Q: What does RPBE+D3 give for hexagonal LiI (lithium iodide) (space group P6₃/mmc)?
A: The average volume per atom is 27.1 Å³/atom.
As measured, LiI (Fm-3m) has a volume of 27.00 Å³/atom (diffraction).

Task: estimate the PBE result for Cd3SeTe2 (space group P-3m1) (at 1 GPa).
Answer: average volume per atom 26.5 Å³/atom

Q: What does PET-OMat-S (machine-learned potential) give for monoclinic tantalum niobium oxide TaNbO₅ (space group P2₁/m)?
A: The average volume per atom is 14.4 Å³/atom.

Task: estimate the SevenNet-l3i5 (machine-learned potential) result for orthorhombic CMoNTi₂W (space group Imm2) (+0.5% biaxial strain in the (001) plane).
Answer: average volume per atom 12.6 Å³/atom

Task: estimate the PET-OMat-S+D3(BJ) (machine-learned potential) result for tetragonal mercury zinc telluride HgZnTe₂ (space group P4̄m2) (-2.25% uniaxial strain along [110]).
Answer: average volume per atom 31.4 Å³/atom

Task: estimate the PBEsol result for CsN2 (space group I4/mmm).
Answer: average volume per atom 24.8 Å³/atom

Q: What does MACE-MPA-0 (machine-learned potential) give for ε-silver vanadium oxide?
A: The average volume per atom is 12.9 Å³/atom.
In the lab, Ag2V4O11 (C2/m) shows a volume of 12.13 Å³/atom (diffraction).

Task: estimate the LDA+SOC result for monoclinic PtS₂Se₂Zr (space group P2/m).
Answer: average volume per atom 20.7 Å³/atom

Q: What does PBEsol give for tetragonal yttrium silver gallium hydride YAg₂GaH₈ (space group I4̄)?
A: The average volume per atom is 10.0 Å³/atom.

Q: What does PBEsol give for BeLa3PS4 (space group P-43m) (-1% biaxial strain in the (001) plane)?
A: The average volume per atom is 24.7 Å³/atom.

Task: estimate the CHGNet 0.3.0+D3(BJ) (machine-learned potential) result for trigonal H₂HfO₆Sb₂ (space group P3̄m1) (at 3 GPa).
Answer: average volume per atom 13.1 Å³/atom

Q: What does r2SCAN give for Cu2ScGaO4 (space group P-3m1)?
A: The average volume per atom is 11.9 Å³/atom.